Calculated properties

InB2N3 (No. 155) / HSE / calculated band gap: 0.00 eV
Nb2TiVO8 (No. 47), (001)-plane biaxial strain: +3% / GGA-PBEsol / density of states within about 0.4 eV of the Fermi level: 0.535 states/eV per atom / spin polarisation near the Fermi level: 49.74 % / largest spin moment on one atom: 1.526 μB / energy relative to the unstrained cell: 28.94 meV/atom / mean in-plane stress, positive in tension: 13.52 GPa
ordered Sn0.5Si0.5O2 (No. 5), (010)-plane biaxial strain: +2.4% / GW (G0W0@PBE) / calculated smallest direct gap: 4.722 eV
ordered Ba0.5Ca0.5ZrO3 (No. 44), -2.25% [100] uniaxial strain / GGA-PBE / volume: 14.1 Å³/atom
TaSiC2 (No. 160) / MACE-MPA-0 (machine-learned potential) (remark: without LO-TO splitting) / highest zone-center phonon: 645 cm-1
Hf3SiNb2N6 (P-3m1) / TPSS / density of states within about 0.4 eV of the Fermi level: 0.351 states/eV per atom
ordered PbS0.125Te0.875 (No. 47) / GGA-PBEsol / formation energy: -0.38 eV/atom
LiAuO (No. 70), 15 GPa / r²SCAN / volume: 11.1 Å³/atom
GeSi2 (Imm2), at 2 GPa / GW (G0W0@PBE) / calculated band gap: 0.96 eV
W2MoReTe8 (No. 6), +1.6% (001) biaxial strain, out-of-plane dimension fixed / GGA-PBE / density of states within about 0.4 eV of the Fermi level: 0.402 states/eV per atom
Ba2Mn2Sb2O (No. 194), -1.5% [0001] uniaxial strain / PET-OMat-S (machine-learned potential) / volume: 28.9 Å³/atom [measured: unstrained Ba2Mn2Sb2O (P63/mmc): volume 27.50 Å³/atom (diffraction)]
TlPbI2Br (P4/mmm) / DFT-LDA (remark: doubtful: it includes the strain energy of another functional's geometry) / energy relative to the Pmmm structure: 54.56 meV/atom
cubic BP / r2SCAN+D3(BJ) / bulk modulus: 174 GPa [measured: bulk modulus 172 GPa]
SrSnO3 (No. 74), 2.5 GPa / rigid-ion Morse (force field) / enthalpy relative to the Pm-3m structure: -5.15 meV/atom
NiFeTiO5 (No. 38) / HSE / largest spin moment on one atom: 2.073 μB
TiNb (No. 65) / PET-OMat-S (machine-learned potential) / formation energy: 0.04 eV/atom